First-principles data

HSE06 run on barium cobalt oxide Ba2CoO4 (#62) finished: volume = 16.9 Å³/atom; vs measured: volume = 16.52 Å³/atom (diffraction)
r2SCAN run on Zr2Mo2C3 (R-3m) finished: volume = 12.7 Å³/atom
r2SCAN run on B2 LuIr finished: volume = 18.6 Å³/atom; vs measured: volume = 18.50 Å³/atom (diffraction)
r2SCAN run on yttrium titanium nitride YTi4N5 (#166) finished: volume = 10.3 Å³/atom
r2SCAN+rVV10 run on WO3 (P4/nmm) finished: volume = 13.8 Å³/atom; vs measured: volume = 13.83 Å³/atom (diffraction)
r2SCAN run on manganese gallium germanide MnGaGe (#71) finished: volume = 16.2 Å³/atom
r2SCAN+rVV10 run on potassium magnesium phosphide KMgP (#129) finished: volume = 24.6 Å³/atom
r2SCAN run on thorium rhodium silicide ThRh2Si2 (#139) finished: volume = 17.1 Å³/atom
r2SCAN+rVV10 run on rhodium triarsenide (RhAs3) (#204) finished: volume = 19.0 Å³/atom; vs measured: volume = 18.86 Å³/atom (diffraction)
r2SCAN run on perovskite SrIrO3 (#62) finished: volume = 12.3 Å³/atom
r2SCAN+D4 run on AgHg2O2(NO3) (Pnma) finished: volume = 14.3 Å³/atom; vs measured: volume = 14.63 Å³/atom (diffraction)
r2SCAN run on Ge1 O32 Zr15 (#1) finished: volume = 11.7 Å³/atom